Calculated properties

PBE gives scandium oxysulfide [P6₃/mmc] a modulus of rigidity of 67.3 GPa and a tensile modulus of 174 GPa.
r2SCAN+rVV10 gives Zn₃Se₃·8H₂O [P2₁] a computed band gap E_g of 2.2 eV.
r2SCAN gives monoclinic Gd2O3 [C2/m] a modulus of rigidity of 62 GPa and a tensile modulus of 162 GPa. In experiments on it, the shear modulus is 58 GPa (monoclinic, polycrystal, 293 K, zero porosity, read from graph) and the Young's modulus is 157 GPa (powder, sonic resonance).
HSE06 predicts that elpasolite K2NaScF6 [Fm-3m] has a computed minimum vertical gap between the valence and conduction bands of 9.18 eV.